crystal; symmetry; system; method; remark; result; experiment
As8 Ir1 Pd3; R-3; -; MGGAC; -; calculated electronic band gap 0.0 eV; -
Sr4Ag4TeS3Br4; I4mm; -; GGA-PBEsol; -; electron effective mass 0.22 m_e; -
N1 O2 Sr1 Ta1; Pm; neutral tantalum vacancy (VTa) (next to 3 N and 3 O), 30-atom cell; GGA-PBEsol; -; "net spin magnetic moment per cell 0.999 Bohr magnetons; maximum spin magnetic moment on a single atom 0.244 Bohr magnetons"; -
Y3PSe2; P-3m1; -; r²SCAN; -; "a-axis length 4.044 Å; length of lattice vector c 9.996 Å; D_calc 5.346 g/cm3; average nearest-neighbor distance ⟨dNN⟩ 2.829 Å; minimum nearest-neighbour distance 2.781 Å"; -
P2 Pd7 Sn1 Te2; I4/mmm; antimony replacing tellurium (SbTe), 1 in 4; HSE; -; substitution energy 0.1 eV; -
Al1 Ca2 Ga3 Zn4; C222; -; r²SCAN; -; "a-axis length 5.842 Å; lattice parameter b 5.856 Å; length of lattice vector c 10.97 Å"; -
SrLa2O4; Fd-3m; Hf substituting for La, 1 in 8; r²SCAN; -; "a-axis length 10.22 Å; average distance from the dopant site to its 6 nearest neighbors 2.122 Å; atomic volume change ΔΩ/Ω0 -2.928 %"; -
Hf3 Si2; P4/mbm; iron replacing hafnium (FeHf) (6-fold site), 1 in 18; r²SCAN; -; "a-axis length 6.981 Å; length of lattice vector c 3.633 Å; average distance from the dopant site to its 6 nearest neighbors 2.694 Å; atomic volume change ΔΩ/Ω0 -1.284 %"; -
Au; Fm-3m; Nb substituting for Au, 1 in 27; GGA-PBEsol; doubtful; substitution energy 0.4 eV; -
Co2 Ge2 Sm1; I4/mmm; -; HSE; -; net magnetization 1.2 Bohr magnetons per atom; -
Ca4 Cu2 O1 S5; C2/m; -; MACE-MPA-0 (machine-learned potential); -; bulk modulus B 62 GPa; -
rhombohedral lanthanum aluminate; -; arsenic replacing oxygen (AsO), 1 in 24; HSE; -; "calculated maximum bandgap in the neighbourhood of the Fermi energy 1.928 eV; calculated electronic gap between occupied and empty levels 1.027 eV; net spin magnetic moment per cell 1 Bohr magnetons; maximum spin magnetic moment on a single atom 0.345 Bohr magnetons"; undoped LaAlO3 (R-3c): band gap = 5.6 eV (single crystal, optical measurement)
Ge2 S3 Sn4 Te3; Pm; neutral native sulfur interstitial (S_i), 24-atom cell, from the pure elements; HSE; doubtful: it includes the strain energy of another functional's geometry; formation energy E_f 0.6 eV; -
Zn6Se5Te; P31m; neutral Zn vacancy (site 2 of 3), 36-atom cell; HSE; -; "calculated maximum bandgap in the neighbourhood of the Fermi energy 2.311 eV; calculated electronic gap between occupied and empty levels 0.000 eV"; -
Ag1 Ba1 Sn1; P4/nmm; -; optB88-vdW; -; DOS within ~0.4 eV of EF 0.684 states/eV per atom; -
Ag2 Bi1 O3; Pc; -; GGA-PBEsol; -; "shear modulus (VRH average) 15.91 GPa; VRH Young's modulus 45.51 GPa; Poisson's ratio from the Hill-averaged bulk and shear moduli 0.431; aggregate compressional wave velocity VP 3.869 km s⁻¹; shear sound speed (polycrystalline) 1.350 km s⁻¹; Debye temperature from elastic constants 185.3 K"; -
ZnTiO3 (zinc metatitanate); Cmc2_1; (0 1 0) surface, 6.8 Å film; HSE; -; "average nearest-neighbor distance ⟨dNN⟩ 1.888 Å; slab thickness d between the centres of the outermost atoms 5.064 Å; minimum nearest-neighbour distance 1.854 Å"; -
CoPd3Ni3; R3m; -; EAM (force field); -; frequency of the lowest Γ-point optical mode (negative values denote imaginary frequencies) 43.82 cm-1; -
Co5 Ir7; Cmmm; -; HSE; doubtful: the cell isn't fully relaxed; "DOS within ~0.4 eV of EF 0.609 states/eV per atom; spin polarization P close to the Fermi level 8.21 %; maximum spin magnetic moment on a single atom 2.291 Bohr magnetons"; -
Al2 Ge1 Sn1 Sr3(1 0 0) surface; Imm2; 6.5 Å film; HSE; -; calculated electronic band gap 0.0 eV; -
ZrO2 (zirconia); -; thin (110)-oriented layer, about 7 Å thick, with W for the outermost Zr; r²SCAN; -; electron affinity χ 4.5 eV; -
MgSnP; -; (100) film, about 9 Å thick (on the ordered crystal's own axes), with In for the outermost Mg; HSE; -; calculated electronic band gap 0.0 eV; -
Mg2IrZn2; C2/c; -; GGA-PBEsol; -; DOS within ~0.2 eV of EF 0.375 states/eV per atom; -
Co5 Ni1(10-10) surface; P-62m; 14.8 Å film; MEAM (force field); -; surface energy 2.0 J/m^2; -
Ir1 Ni3 Se8; P-3m1; atomically thin sheet, 1 layer; vdW-DF-cx; -; DOS within ~0.2 eV of EF 0.555 states/eV per atom; -
A15 Mo3Ge; -; tungsten replacing molybdenum (WMo), 16.7% W; r²SCAN; -; DOS within ~0.4 eV of EF 0.473 states/eV per atom; -
famatinite-type Cu3AsSe4; -; calcium replacing copper (CaCu) (site 1 of 2), 1 in 12; MACE-MPA-0 (machine-learned potential); -; substitution energy -2.6 eV; -
Co1 Fe7 Sn1 Ta3; R3m; -; PET-OMat-S (machine-learned potential); -; bulk modulus B 135 GPa; -
Cd1 O2 Rb2(0 1 0) surface; Pbcn; 9.5 Å film; HSE; -; IP 3.6 eV; -
Ba3 Fe2 La1 O9; P-3m1; neutral oxygen vacancy (VO) (5-fold site), 30-atom cell; GGA-PBEsol; -; "DOS within ~0.4 eV of EF 0.362 states/eV per atom; spin polarization P close to the Fermi level -66.52 %; net spin magnetic moment per cell 10.13 Bohr magnetons; maximum spin magnetic moment on a single atom 2.595 Bohr magnetons"; -
TiPd6Bi; P4/mmm; neutral Bi vacancy, 32-atom cell; r²SCAN; -; "average outward movement of the atoms coordinating the defect site -0.060 Å; max. displacement of host atoms 0.108 Å"; -
AgAlTe2 (silver aluminum telluride); I-42d; tungsten replacing aluminum (WAl), 1 in 8; SCAN; -; "net spin magnetic moment per cell 1 Bohr magnetons; maximum spin magnetic moment on a single atom 0.833 Bohr magnetons"; -